Calculated properties

CsCl-type calcium monotelluride, at a pressure of 1.5 GPa
functional: SCAN
mean atomic volume: 29.0 Å3/atom
lab value: CaTe (Fm-3m) at ambient pressure: volume 31.93 Å³/atom (diffraction)

Ta2O5 (ditantalum pentoxide) in C2/m
functional: TPSSh
computed smallest direct gap: 4.389 eV
median energy of optical transitions: 8.699 eV
lab value: Ta2O5 (Amm2): band gap 4.0 eV (powder, diffuse reflectance)

HgF in I4/mmm, at 1.5 GPa
functional: HSE06+D3
cell length a: 3.652 angstrom
density: 9.953 g/cm^3
volumetric strain: -4.702 %
lab value: HgF (D3_1 type, I4/mmm) at ambient pressure: a = 3.67, c = 10.9 Å; HgF (I4/mmm) at ambient pressure: density 8.73 g/cm³

Mn2B3 in Cmcm, spins ferromagnetic
functional: PBEsol
total magnetic moment per atom: 0.61 μB/atom

Ta4RhSn in I422
functional: HSE06
minimum optical phonon frequency ω_min at the Γ point (imaginary modes negative): 33.95 cm-1

CsHP2MoO9 in P2_1/c
functional: HSE06
formation energy from the elements: -2.11 eV/atom

Sb2GaP2As in Imm2, at the lattice parameters of In2GaP2As
functional: r2SCAN
mean nearest-neighbour distance: 2.464 angstrom
average Sb-site bond length (4 nearest neighbors): 2.619 angstrom

InB2NSb2 in P3m1
functional: PBEsol
formation energy from the elements: 0.19 eV/atom

Fe7Ni3 in C2/m
functional: EAM (force field)
remark: without LO-TO splitting
highest Γ-point phonon frequency: 428 cm-1

C7H8O2Te in P-1
functional: r²SCAN+D3(BJ)
mean atomic volume: 10.6 Å3/atom

Fe2Pd3Pt3 in Fmmm
functional: PBEsol
total magnetic moment per atom: 0.00 μB/atom

BaCdZn2 in R3m
functional: r²SCAN+SOC
mean atomic volume: 26.9 Å3/atom

GdY2Ag3In3 in Amm2, -0.5% equibiaxial strain in (001)
functional: r2SCAN
total magnetic moment per atom: 0.81 μB/atom

GeSn6C in R3m, at a pressure of 8 GPa
functional: HSE06
computed electronic band gap: 0.00 eV

V2Mn3CoGe2 in R3m
functional: PBEsol
formation energy from the elements: -0.36 eV/atom

K2CaH4 in I4/mmm
functional: PET-MAD-S 1.6+D3(BJ) (machine-learned potential)
K0: 20 GPa

TlInCuCl2Br2 in Cmcm
functional: r2SCAN
remark: doubtful: it includes the strain energy of another functional's geometry
formation energy from the elements: -0.85 eV/atom

CrN (chromium(III) nitride) in P6_3mc
functional: LDA
density of electronic states g(E) within roughly 0.4 eV on either side of the Fermi level: 0.646 states/eV per atom

RbAlI4O12 in C2
functional: LDA
remark: doubtful: it includes the strain energy of another functional's geometry
formation energy from the elements: -0.90 eV/atom

Pb2Si3O8 in C2/m
functional: PBEsol
direction-averaged hole mass mh (harmonic mean): 1.258 m₀

La2Pt2CuAuZn4 in P-4m2, uniaxial strain ε = +0.75% along [110]
functional: r2SCAN
mean atomic volume: 19.4 Å3/atom

TiSe2 (titanium(IV) selenide) in P6_3mc, (0001) biaxial strain, ε∥ = -3%, ε⊥ = 0
functional: MS1
computed electronic band gap: 0.00 eV
lab value: unstrained TiSe2 (1T, normal (undistorted) phase, P-3m1): band gap 0.08 eV (single crystal, ARPES)

Sr2RuAlO6 in Fm-3m
functional: HSE12s
remark: not the ground state
computed electronic band gap: 2.13 eV

Li9NS3 in Pm-3m
functional: HSEsol
computed smallest direct gap: 3.409 eV
median energy of optical transitions: 7.922 eV

CoPd4Ni2Au in P4mm
functional: EAM (force field)
elastic constant C44: 74.45 GPa
Poisson's ratio (Hill): 0.371
polycrystalline longitudinal sound velocity: 4.428 km s⁻¹
transverse sound velocity vt of the polycrystalline aggregate: 2.007 km s⁻¹
θD from elastic constants: 280.5 K

Mg4CdHgS6 in P1
functional: HSE06
remark: doubtful
direction-averaged hole mass mh (harmonic mean): 0.615 m₀

LiSbS2 in Pnma
functional: rev-vdW-DF2
median energy of optical transitions: 3.930 eV

RuCoPbO6 in P312, uniaxial strain ε = -2.25% along [0001]
functional: r2SCAN
cell length a: 5.057 angstrom
c-axis lattice parameter: 4.788 angstrom
density: 7.253 g/cm^3
mean nearest-neighbour distance: 1.925 angstrom
min. Ru–1NN distance: 1.914 angstrom
d_max from Ru to its first coordination shell: 1.914 angstrom

ZnAl4Sb4S in R3m
functional: MVS
direction-averaged hole mass mh (harmonic mean): 0.297 m₀

Mn4NiC2As in P-6m2, +1.6% biaxial strain in the (11-20) plane
functional: HSE06
density of electronic states g(E) within roughly 0.2 eV on either side of the Fermi level: 0.399 states/eV per atom
spin polarisation near the Fermi level: -20.94 %
highest spin magnetic moment among all atomic sites: 2.867 Bohr magnetons

Nb4Mn4Ni4Tl3Ga in P-43m
functional: HSE06
remark: not the ground state; doubtful
formation energy from the elements: 0.16 eV/atom

SrCu2O3 in Pmmn, at a pressure of 10 GPa
functional: PBEsol
mean atomic volume: 11.9 Å3/atom